Simulation summary

In the lab, MnAlGe (P4/nmm) shows a band gap of 0 eV (metallic, no gap). At the HISS level, MnAlGe (Pmmn) (magnetic moments in a 90° spiral) shows a theoretical electronic band gap of 0.00 eV.